Calculations on InC$_3$Te in R$\bar{3}$m, #166 (temperature: 300) with HSE06+D3 (remark: without scattering by electrons) yield a lattice thermal conductivity (LTC) along the highest-LTC direction, HSE06-BTE, 300 K of 164.76 W m-1 K-1, a mean phonon thermal conductivity κ$_{ph}$ at 300 K for isotopically pure material (Boltzmann transport, HSE06) of 122.31 W m-1 K-1, a lattice thermal conductivity κ$_a$ at 300 K (Boltzmann transport, HSE06 hybrid functional) of 164.76 W m-1 K-1, a κ$_L$ along b at 300 K (BTE, HSE06) of 164.76 W m-1 K-1 and a BTE-predicted c-direction phonon thermal conductivity κ$_{ph}$ at 300 K in HSE06 of 1.24 W m-1 K-1.
Calculations on Be$_4$PoTe$_3$ in P$\bar{4}$3m, #215 (temperature: 300) with HSE yield a lattice thermal conductivity (LTC) along the highest-LTC direction, HSE06-BTE, 300 K of 44.49 W m-1 K-1, a mean phonon thermal conductivity κ$_{ph}$ at 300 K for isotopically pure material (Boltzmann transport, HSE06) of 64.54 W m-1 K-1, a 4ph share of the total scattering rate of heat-carrying phonons at 300 K (HSE06 phonon BTE) of 8.6 %, a Λ$_{50}$ at 300 K (phonon BTE, HSE06) of 172.9 nm, a lattice thermal conductivity κ$_a$ at 300 K (Boltzmann transport, HSE06 hybrid functional) of 44.49 W m-1 K-1 and a κ$_L$ along b at 300 K (BTE, HSE06) of 44.49 W m-1 K-1.
Calculations on dinickel trioxide (Ni$_2$O$_3$) in C2/m, #12 (temperature: 300) with HSE (remark: without scattering by spins) yield a lattice thermal conductivity (LTC) along the highest-LTC direction, HSE06-BTE, 300 K of 40.86 W m-1 K-1, a mean phonon thermal conductivity κ$_{ph}$ at 300 K for isotopically pure material (Boltzmann transport, HSE06) of 24.29 W m-1 K-1, a lattice thermal conductivity κ$_a$ at 300 K (Boltzmann transport, HSE06 hybrid functional) of 14.67 W m-1 K-1, a κ$_L$ along b at 300 K (BTE, HSE06) of 40.86 W m-1 K-1 and a BTE-predicted c-direction phonon thermal conductivity κ$_{ph}$ at 300 K in HSE06 of 11.29 W m-1 K-1.
With HSE, we obtain for zinc(II) sulfide (ZnS) in P4$_2$/mnm, #136 (temperature: 300) a lattice thermal conductivity (LTC) along the highest-LTC direction, HSE06-BTE, 300 K of 22.06 W m-1 K-1, a mean phonon thermal conductivity κ$_{ph}$ at 300 K for isotopically pure material (Boltzmann transport, HSE06) of 18.82 W m-1 K-1, a 4ph share of the total scattering rate of heat-carrying phonons at 300 K (HSE06 phonon BTE) of 16.5 %, a Λ$_{50}$ at 300 K (phonon BTE, HSE06) of 258.8 nm, a lattice thermal conductivity κ$_a$ at 300 K (Boltzmann transport, HSE06 hybrid functional) of 15.88 W m-1 K-1 and a κ$_L$ along b at 300 K (BTE, HSE06) of 15.88 W m-1 K-1. In experiments on ZnS (wurtzite, P63mc), the thermal conductivity is 27 W/(m K) (in the basal plane).
Calculations on lithia (Li$_2$O) in P4$_2$/mnm, #136 (temperature: 300, grain: 20) with HSE yield a lattice thermal conductivity (LTC) along the highest-LTC direction, HSE06-BTE, 300 K of 29.71 W m-1 K-1, a mean phonon thermal conductivity κ$_{ph}$ at 300 K for isotopically pure material (Boltzmann transport, HSE06) of 22.19 W m-1 K-1, a 4ph share of the total scattering rate of heat-carrying phonons at 300 K (HSE06 phonon BTE) of 6.1 %, a Λ$_{50}$ at 300 K (phonon BTE, HSE06) of 13.6 nm, a lattice thermal conductivity κ$_a$ at 300 K (Boltzmann transport, HSE06 hybrid functional) of 17.17 W m-1 K-1 and a κ$_L$ along b at 300 K (BTE, HSE06) of 17.17 W m-1 K-1.
Calculations on TlCu$_3$O$_2$ in I4/mmm, #139 with HSE yield a lattice thermal conductivity (LTC) along the highest-LTC direction, HSE06-BTE, 300 K of 0.58 W m-1 K-1.
Calculations on ZnAl$_2$SnN$_4$ in P$\bar{4}$2m, #111 (temperature: 300, grain: 20) with HSE yield a lattice thermal conductivity (LTC) along the highest-LTC direction, HSE06-BTE, 300 K of 83.11 W m-1 K-1, a mean phonon thermal conductivity κ$_{ph}$ at 300 K for isotopically pure material (Boltzmann transport, HSE06) of 86.11 W m-1 K-1, a 4ph share of the total scattering rate of heat-carrying phonons at 300 K (HSE06 phonon BTE) of 2.6 %, a Λ$_{50}$ at 300 K (phonon BTE, HSE06) of 272.7 nm, a lattice thermal conductivity κ$_a$ at 300 K (Boltzmann transport, HSE06 hybrid functional) of 83.11 W m-1 K-1 and a κ$_L$ along b at 300 K (BTE, HSE06) of 83.11 W m-1 K-1.
Calculations on CdZnTeS in P3m1, #156 (temperature: 300) with HSE yield a lattice thermal conductivity (LTC) along the highest-LTC direction, HSE06-BTE, 300 K of 11.52 W m-1 K-1, a mean phonon thermal conductivity κ$_{ph}$ at 300 K for isotopically pure material (Boltzmann transport, HSE06) of 11.28 W m-1 K-1, a 4ph share of the total scattering rate of heat-carrying phonons at 300 K (HSE06 phonon BTE) of 20.4 %, a Λ$_{50}$ at 300 K (phonon BTE, HSE06) of 164.9 nm, a lattice thermal conductivity κ$_a$ at 300 K (Boltzmann transport, HSE06 hybrid functional) of 11.52 W m-1 K-1 and a κ$_L$ along b at 300 K (BTE, HSE06) of 11.52 W m-1 K-1.
With HSE, we obtain for pyrochlore Y$_2$Pt$_2$O$_7$ (temperature: 300) a lattice thermal conductivity (LTC) along the highest-LTC direction, HSE06-BTE, 300 K of 18.47 W m-1 K-1, a mean phonon thermal conductivity κ$_{ph}$ at 300 K for isotopically pure material (Boltzmann transport, HSE06) of 18.50 W m-1 K-1, a 4ph share of the total scattering rate of heat-carrying phonons at 300 K (HSE06 phonon BTE) of 4.0 %, a Λ$_{50}$ at 300 K (phonon BTE, HSE06) of 179.0 nm, a lattice thermal conductivity κ$_a$ at 300 K (Boltzmann transport, HSE06 hybrid functional) of 18.47 W m-1 K-1 and a κ$_L$ along b at 300 K (BTE, HSE06) of 18.47 W m-1 K-1.
With HSE, we obtain for HfSnO$_4$ in Pmmm, #47 a lattice thermal conductivity (LTC) along the highest-LTC direction, HSE06-BTE, 300 K of 39.11 W m-1 K-1.
With HSE, we obtain for ZrSn2O6 in Cmmm (temperature: 300) a lattice thermal conductivity (LTC) along the highest-LTC direction, HSE06-BTE, 300 K of 36.05 W m-1 K-1, a mean phonon thermal conductivity κ$_{ph}$ at 300 K for isotopically pure material (Boltzmann transport, HSE06) of 27.25 W m-1 K-1, a 4ph share of the total scattering rate of heat-carrying phonons at 300 K (HSE06 phonon BTE) of 4.0 %, a Λ$_{50}$ at 300 K (phonon BTE, HSE06) of 59.8 nm, a lattice thermal conductivity κ$_a$ at 300 K (Boltzmann transport, HSE06 hybrid functional) of 21.04 W m-1 K-1 and a κ$_L$ along b at 300 K (BTE, HSE06) of 22.18 W m-1 K-1.
With HSE, we obtain for Zn$_5$Ga$_{12}$O$_2$N$_{14}$ in Imm2, #44 (temperature: 300) a lattice thermal conductivity (LTC) along the highest-LTC direction, HSE06-BTE, 300 K of 54.16 W m-1 K-1, a mean phonon thermal conductivity κ$_{ph}$ at 300 K for isotopically pure material (Boltzmann transport, HSE06) of 42.72 W m-1 K-1, a 4ph share of the total scattering rate of heat-carrying phonons at 300 K (HSE06 phonon BTE) of 3.9 %, a Λ$_{50}$ at 300 K (phonon BTE, HSE06) of 283.6 nm, a lattice thermal conductivity κ$_a$ at 300 K (Boltzmann transport, HSE06 hybrid functional) of 54.16 W m-1 K-1 and a κ$_L$ along b at 300 K (BTE, HSE06) of 9.82 W m-1 K-1.
Calculations on lutetium(III) oxide (Lu$_2$O$_3$) in R$\bar{3}$c, #167 (temperature: 300) with HSE yield a lattice thermal conductivity (LTC) along the highest-LTC direction, HSE06-BTE, 300 K of 14.90 W m-1 K-1, a mean phonon thermal conductivity κ$_{ph}$ at 300 K for isotopically pure material (Boltzmann transport, HSE06) of 14.75 W m-1 K-1, a 4ph share of the total scattering rate of heat-carrying phonons at 300 K (HSE06 phonon BTE) of 4.1 %, a Λ$_{50}$ at 300 K (phonon BTE, HSE06) of 141.7 nm, a lattice thermal conductivity κ$_a$ at 300 K (Boltzmann transport, HSE06 hybrid functional) of 14.90 W m-1 K-1 and a κ$_L$ along b at 300 K (BTE, HSE06) of 14.90 W m-1 K-1. In the lab, Lu2O3 (bixbyite, Ia-3) shows a thermal conductivity of 12.2 W/(m K) (298 K, undoped).
With HSE, we obtain for OsSiS in Pmn2$_1$, #31 (temperature: 300) a lattice thermal conductivity (LTC) along the highest-LTC direction, HSE06-BTE, 300 K of 44.49 W m-1 K-1, a mean phonon thermal conductivity κ$_{ph}$ at 300 K for isotopically pure material (Boltzmann transport, HSE06) of 39.21 W m-1 K-1, a 4ph share of the total scattering rate of heat-carrying phonons at 300 K (HSE06 phonon BTE) of 1.6 %, a Λ$_{50}$ at 300 K (phonon BTE, HSE06) of 147.9 nm, a lattice thermal conductivity κ$_a$ at 300 K (Boltzmann transport, HSE06 hybrid functional) of 44.49 W m-1 K-1 and a κ$_L$ along b at 300 K (BTE, HSE06) of 35.45 W m-1 K-1.
Calculations on Tl$_2$Pb$_2$Cu$_2$GeSiO$_8$ in P2$_1$, #4 (temperature: 300) with HSE yield a lattice thermal conductivity (LTC) along the highest-LTC direction, HSE06-BTE, 300 K of 0.65 W m-1 K-1, a mean phonon thermal conductivity κ$_{ph}$ at 300 K for isotopically pure material (Boltzmann transport, HSE06) of 0.44 W m-1 K-1, a 4ph share of the total scattering rate of heat-carrying phonons at 300 K (HSE06 phonon BTE) of 30.3 %, a Λ$_{50}$ at 300 K (phonon BTE, HSE06) of 11.8 nm, a lattice thermal conductivity κ$_a$ at 300 K (Boltzmann transport, HSE06 hybrid functional) of 0.50 W m-1 K-1 and a κ$_L$ along b at 300 K (BTE, HSE06) of 0.43 W m-1 K-1.
With HSE, we obtain for KCaMoReO$_8$ in P2/c, #13 (temperature: 300) a lattice thermal conductivity (LTC) along the highest-LTC direction, HSE06-BTE, 300 K of 1.20 W m-1 K-1, a mean phonon thermal conductivity κ$_{ph}$ at 300 K for isotopically pure material (Boltzmann transport, HSE06) of 0.92 W m-1 K-1, a 4ph share of the total scattering rate of heat-carrying phonons at 300 K (HSE06 phonon BTE) of 18.2 %, a Λ$_{50}$ at 300 K (phonon BTE, HSE06) of 3.9 nm, a lattice thermal conductivity κ$_a$ at 300 K (Boltzmann transport, HSE06 hybrid functional) of 1.10 W m-1 K-1 and a κ$_L$ along b at 300 K (BTE, HSE06) of 0.60 W m-1 K-1.
Calculations on post-perovskite CaPtO$_3$ (temperature: 300) with HSE yield a lattice thermal conductivity (LTC) along the highest-LTC direction, HSE06-BTE, 300 K of 46.27 W m-1 K-1, a mean phonon thermal conductivity κ$_{ph}$ at 300 K for isotopically pure material (Boltzmann transport, HSE06) of 27.18 W m-1 K-1, a 4ph share of the total scattering rate of heat-carrying phonons at 300 K (HSE06 phonon BTE) of 5.0 %, a Λ$_{50}$ at 300 K (phonon BTE, HSE06) of 46.9 nm, a lattice thermal conductivity κ$_a$ at 300 K (Boltzmann transport, HSE06 hybrid functional) of 46.27 W m-1 K-1 and a κ$_L$ along b at 300 K (BTE, HSE06) of 11.51 W m-1 K-1.
With HSE, we obtain for Be5SeS4 in I-4m2 (temperature: 300) a lattice thermal conductivity (LTC) along the highest-LTC direction, HSE06-BTE, 300 K of 95.96 W m-1 K-1, a mean phonon thermal conductivity κ$_{ph}$ at 300 K for isotopically pure material (Boltzmann transport, HSE06) of 91.61 W m-1 K-1, a 4ph share of the total scattering rate of heat-carrying phonons at 300 K (HSE06 phonon BTE) of 4.6 %, a Λ$_{50}$ at 300 K (phonon BTE, HSE06) of 179.1 nm, a lattice thermal conductivity κ$_a$ at 300 K (Boltzmann transport, HSE06 hybrid functional) of 95.96 W m-1 K-1 and a κ$_L$ along b at 300 K (BTE, HSE06) of 95.96 W m-1 K-1.
Calculations on AlTaO4 in I41md (temperature: 300, grain: 20) with HSE yield a lattice thermal conductivity (LTC) along the highest-LTC direction, HSE06-BTE, 300 K of 11.08 W m-1 K-1, a mean phonon thermal conductivity κ$_{ph}$ at 300 K for isotopically pure material (Boltzmann transport, HSE06) of 10.85 W m-1 K-1, a 4ph share of the total scattering rate of heat-carrying phonons at 300 K (HSE06 phonon BTE) of 4.6 %, a Λ$_{50}$ at 300 K (phonon BTE, HSE06) of 40.6 nm, a lattice thermal conductivity κ$_a$ at 300 K (Boltzmann transport, HSE06 hybrid functional) of 11.08 W m-1 K-1 and a κ$_L$ along b at 300 K (BTE, HSE06) of 11.08 W m-1 K-1. Experimentally, AlTaO4 (C2/m) has a thermal conductivity of 3.9 W/(m K) (polycrystal, 94.5% dense, 298 K, laser flash with DSC heat capacity).
Calculations on LiAlGeSi$_6$As$_2$ in P2$_1$/m, #11 with HSE yield a lattice thermal conductivity (LTC) along the highest-LTC direction, HSE06-BTE, 300 K of 18.29 W m-1 K-1.
Calculations on Ir$_4$Ga$_8$Si in Cmce, #64 (temperature: 300) with HSE yield a lattice thermal conductivity (LTC) along the highest-LTC direction, HSE06-BTE, 300 K of 4.61 W m-1 K-1, a mean phonon thermal conductivity κ$_{ph}$ at 300 K for isotopically pure material (Boltzmann transport, HSE06) of 4.48 W m-1 K-1, a 4ph share of the total scattering rate of heat-carrying phonons at 300 K (HSE06 phonon BTE) of 3.7 %, a Λ$_{50}$ at 300 K (phonon BTE, HSE06) of 52.8 nm, a lattice thermal conductivity κ$_a$ at 300 K (Boltzmann transport, HSE06 hybrid functional) of 4.44 W m-1 K-1 and a κ$_L$ along b at 300 K (BTE, HSE06) of 4.33 W m-1 K-1.
Calculations on NaGaGeAs$_2$ in R3m, #160 (temperature: 300) with HSE yield a lattice thermal conductivity (LTC) along the highest-LTC direction, HSE06-BTE, 300 K of 5.91 W m-1 K-1, a mean phonon thermal conductivity κ$_{ph}$ at 300 K for isotopically pure material (Boltzmann transport, HSE06) of 4.45 W m-1 K-1, a 4ph share of the total scattering rate of heat-carrying phonons at 300 K (HSE06 phonon BTE) of 18.0 %, a Λ$_{50}$ at 300 K (phonon BTE, HSE06) of 21.8 nm, a lattice thermal conductivity κ$_a$ at 300 K (Boltzmann transport, HSE06 hybrid functional) of 5.91 W m-1 K-1 and a κ$_L$ along b at 300 K (BTE, HSE06) of 5.91 W m-1 K-1.
Calculations on BeScAlTiO$_6$ in Pna2$_1$, #33 (temperature: 300) with HSE yield a lattice thermal conductivity (LTC) along the highest-LTC direction, HSE06-BTE, 300 K of 9.88 W m-1 K-1, a mean phonon thermal conductivity κ$_{ph}$ at 300 K for isotopically pure material (Boltzmann transport, HSE06) of 9.33 W m-1 K-1, a 4ph share of the total scattering rate of heat-carrying phonons at 300 K (HSE06 phonon BTE) of 2.4 %, a Λ$_{50}$ at 300 K (phonon BTE, HSE06) of 55.3 nm, a lattice thermal conductivity κ$_a$ at 300 K (Boltzmann transport, HSE06 hybrid functional) of 8.13 W m-1 K-1 and a κ$_L$ along b at 300 K (BTE, HSE06) of 9.88 W m-1 K-1.
Calculations on NaCaWReO$_8$ in I$\bar{4}$, #82 (temperature: 300) with HSE yield a lattice thermal conductivity (LTC) along the highest-LTC direction, HSE06-BTE, 300 K of 1.35 W m-1 K-1, a mean phonon thermal conductivity κ$_{ph}$ at 300 K for isotopically pure material (Boltzmann transport, HSE06) of 1.26 W m-1 K-1, a 4ph share of the total scattering rate of heat-carrying phonons at 300 K (HSE06 phonon BTE) of 12.8 %, a Λ$_{50}$ at 300 K (phonon BTE, HSE06) of 7.9 nm, a lattice thermal conductivity κ$_a$ at 300 K (Boltzmann transport, HSE06 hybrid functional) of 1.35 W m-1 K-1 and a κ$_L$ along b at 300 K (BTE, HSE06) of 1.35 W m-1 K-1.
Calculations on PtGa$_2$O$_5$ in C2/m, #12 (temperature: 300) with HSE yield a lattice thermal conductivity (LTC) along the highest-LTC direction, HSE06-BTE, 300 K of 33.70 W m-1 K-1, a mean phonon thermal conductivity κ$_{ph}$ at 300 K for isotopically pure material (Boltzmann transport, HSE06) of 18.63 W m-1 K-1, a 4ph share of the total scattering rate of heat-carrying phonons at 300 K (HSE06 phonon BTE) of 4.0 %, a Λ$_{50}$ at 300 K (phonon BTE, HSE06) of 66.3 nm, a lattice thermal conductivity κ$_a$ at 300 K (Boltzmann transport, HSE06 hybrid functional) of 6.52 W m-1 K-1 and a κ$_L$ along b at 300 K (BTE, HSE06) of 33.70 W m-1 K-1.
Calculations on GaSi$_3$C$_3$N in Pm, #6 with HSE yield a lattice thermal conductivity (LTC) along the highest-LTC direction, HSE06-BTE, 300 K of 199.63 W m-1 K-1.
Calculations on NaFeS2 in Pna21 (temperature: 300) with HSE (remark: without scattering by spins) yield a lattice thermal conductivity (LTC) along the highest-LTC direction, HSE06-BTE, 300 K of 2.03 W m-1 K-1, a mean phonon thermal conductivity κ$_{ph}$ at 300 K for isotopically pure material (Boltzmann transport, HSE06) of 1.67 W m-1 K-1, a lattice thermal conductivity κ$_a$ at 300 K (Boltzmann transport, HSE06 hybrid functional) of 1.37 W m-1 K-1, a κ$_L$ along b at 300 K (BTE, HSE06) of 2.03 W m-1 K-1 and a BTE-predicted c-direction phonon thermal conductivity κ$_{ph}$ at 300 K in HSE06 of 1.59 W m-1 K-1.
With HSE, we obtain for chalcopyrite AgFeSe$_2$ in I$\bar{4}$2d, #122 (temperature: 300) (remark: without scattering by spins) a lattice thermal conductivity (LTC) along the highest-LTC direction, HSE06-BTE, 300 K of 1.25 W m-1 K-1, a mean phonon thermal conductivity κ$_{ph}$ at 300 K for isotopically pure material (Boltzmann transport, HSE06) of 1.22 W m-1 K-1, a lattice thermal conductivity κ$_a$ at 300 K (Boltzmann transport, HSE06 hybrid functional) of 1.25 W m-1 K-1, a κ$_L$ along b at 300 K (BTE, HSE06) of 1.25 W m-1 K-1 and a BTE-predicted c-direction phonon thermal conductivity κ$_{ph}$ at 300 K in HSE06 of 1.14 W m-1 K-1. When AgFeSe2 (phase not stated) is measured, the thermal conductivity is 0.03 W/(cm K).
Calculations on BaMgAsH in P4/nmm, #129 (temperature: 300) with HSE yield a lattice thermal conductivity (LTC) along the highest-LTC direction, HSE06-BTE, 300 K of 6.80 W m-1 K-1, a mean phonon thermal conductivity κ$_{ph}$ at 300 K for isotopically pure material (Boltzmann transport, HSE06) of 5.55 W m-1 K-1, a 4ph share of the total scattering rate of heat-carrying phonons at 300 K (HSE06 phonon BTE) of 6.5 %, a Λ$_{50}$ at 300 K (phonon BTE, HSE06) of 18.2 nm, a lattice thermal conductivity κ$_a$ at 300 K (Boltzmann transport, HSE06 hybrid functional) of 6.80 W m-1 K-1 and a κ$_L$ along b at 300 K (BTE, HSE06) of 6.80 W m-1 K-1.
With HSE, we obtain for BeSiO$_3$ in Cc, #9 (temperature: 300, grain: 20) a lattice thermal conductivity (LTC) along the highest-LTC direction, HSE06-BTE, 300 K of 32.75 W m-1 K-1, a mean phonon thermal conductivity κ$_{ph}$ at 300 K for isotopically pure material (Boltzmann transport, HSE06) of 25.78 W m-1 K-1, a 4ph share of the total scattering rate of heat-carrying phonons at 300 K (HSE06 phonon BTE) of 7.6 %, a Λ$_{50}$ at 300 K (phonon BTE, HSE06) of 69.9 nm, a lattice thermal conductivity κ$_a$ at 300 K (Boltzmann transport, HSE06 hybrid functional) of 27.23 W m-1 K-1 and a κ$_L$ along b at 300 K (BTE, HSE06) of 20.99 W m-1 K-1.
Calculations on CuTaO$_3$ in R$\bar{3}$c, #167 (temperature: 300) with HSE yield a lattice thermal conductivity (LTC) along the highest-LTC direction, HSE06-BTE, 300 K of 6.18 W m-1 K-1, a mean phonon thermal conductivity κ$_{ph}$ at 300 K for isotopically pure material (Boltzmann transport, HSE06) of 5.48 W m-1 K-1, a 4ph share of the total scattering rate of heat-carrying phonons at 300 K (HSE06 phonon BTE) of 17.9 %, a Λ$_{50}$ at 300 K (phonon BTE, HSE06) of 9.5 nm, a lattice thermal conductivity κ$_a$ at 300 K (Boltzmann transport, HSE06 hybrid functional) of 5.10 W m-1 K-1 and a κ$_L$ along b at 300 K (BTE, HSE06) of 5.10 W m-1 K-1.
Calculations on LiAlSn$_3$O$_8$ in P6$_3$mc, #186 (temperature: 300) with HSE yield a lattice thermal conductivity (LTC) along the highest-LTC direction, HSE06-BTE, 300 K of 14.07 W m-1 K-1, a mean phonon thermal conductivity κ$_{ph}$ at 300 K for isotopically pure material (Boltzmann transport, HSE06) of 13.51 W m-1 K-1, a 4ph share of the total scattering rate of heat-carrying phonons at 300 K (HSE06 phonon BTE) of 2.6 %, a Λ$_{50}$ at 300 K (phonon BTE, HSE06) of 91.3 nm, a lattice thermal conductivity κ$_a$ at 300 K (Boltzmann transport, HSE06 hybrid functional) of 14.07 W m-1 K-1 and a κ$_L$ along b at 300 K (BTE, HSE06) of 14.07 W m-1 K-1.